Formula	Symmetry	Case	Theory	Remark	Result	lab value
rhombohedral SrSnO2	R3m	-	PBEsol	-	theoretical bandgap 1.88 eV	-
cubic Ni2AuPb	Fm-3m	in the unit cell of Ni2AuSn	PW91	-	magnetic moment per atom 0.00 μB per atom	-
orthorhombic cobalt tetraphosphide (CoP4)	Immm	at a pressure of 6 GPa	PBEsol	-	average DOS within approximately ±0.2 eV of the Fermi level 0.501 states/eV per atom	-
hexagonal Li2Fe3TeO8	P63mc	biaxial ε_∥ = +4.5%, (0001) plane	PBE+D2	-	average DOS within approximately ±0.4 eV of the Fermi level 0.379 states/eV per atom; DOS spin polarization near E_F -62.88 %; highest spin magnetic moment among all atomic sites 3.656 μB	-
monoclinic Hf5NbC6	C2/m	biaxial ε_∥ = +1.2%, (001) plane	r²SCAN	-	distance from Hf to its farthest first-shell neighbor 2.344 Å; out-of-plane strain normal to (001) -0.577 %	-
rhombohedral Fe2Co4InAl	R-3m	-	LDA	doubtful	average DOS within approximately ±0.2 eV of the Fermi level 0.325 states/eV per atom; DOS spin polarization near E_F 28.82 %	-
orthorhombic BaCoOSe	Cmcm	-	PBE	-	enthalpy of formation -1.38 eV/atom	-
BaIn4Si3	P4/mmm	+0.8% uniaxial strain along [100]	PET-MAD-S 1.6 (machine-learned potential)	-	strain energy E_s 0.062 meV per atom; uniaxial stress σ (positive in tension) 0.162 GPa	-
MgCd2Te3	I-4m2	-	PBE	-	frequency of the lowest Γ-point optical mode (negative values denote imaginary frequencies) 37.69 cm-1	-
rock-salt gallium(III) nitride	Fm-3m	-	PBE	-	θ_D^el 689.4 K	GaN (P63mc): Debye temperature 653 K (single crystal, from elastic constants, average of measured single-crystal elastic constants)
rhombohedral Ti2HfTa2Si5	R3m	-	PBE	-	enthalpy of formation -0.31 eV/atom	-
NbTiSi4	C2/m	+1.5% biaxial strain in the (001) plane	rSCAN	-	theoretical bandgap 0.00 eV	-